GGA-PBE run on BN, Al on the B site (Al_B) in a sheet, 1 in 16 (remark: doubtful) finished: valence band maximum below the vacuum level = 5.87 eV
rVV10 run on ZnGeN2(11-20) slab in R3m, #160, 9.7 Å film finished: valence band maximum below the vacuum level = 5.57 eV
LDA run on chalcopyrite AgGaS2(110) slab, 8.2 Å film finished: valence band maximum below the vacuum level = 6.19 eV
HSE06@PBE run on PbSe, (110) film, about 13 Å thick, with Ge for the outermost Pb finished: valence band maximum below the vacuum level = 5.60 eV
GGA-PBE run on rhombohedral WS2, ultrathin sheet, 3 layers (remark: doubtful) finished: valence band maximum below the vacuum level = 5.23 eV; vs measured: WS2 (R3m): ionisation energy = 5.74 eV (film, 1 layer)
GGA-PBEsol run on TlPbI3(110) slab in Cmcm, #63, 13.1 Å film finished: valence band maximum below the vacuum level = 5.90 eV
GGA-PBEsol run on m-ZrO2(001) slab, 7.8 Å film finished: valence band maximum below the vacuum level = 7.17 eV
LDA run on P, ultrathin sheet finished: valence band maximum below the vacuum level = 6.33 eV